Computed values

CaTiN2O8 (space group C2/m) / DFT (PBEsol) / average volume per atom: 10.7 Å3/atom
C12H4Cl4S4 (space group P21/c, #14), at 2 GPa / r2SCAN+D3(BJ)-ATM / average volume per atom: 13.2 Å3/atom [measured: C12H4Cl4S4 (P21/c) at ambient pressure: volume = 14.94 Å³/atom (123 K, diffraction)]
CmPt2 (space group Fd-3m, #227) / N12 / average volume per atom: 18.8 Å3/atom
KFr3BrCl3 (space group Amm2, #38) / r2SCAN+rVV10 / average volume per atom: 42.0 Å3/atom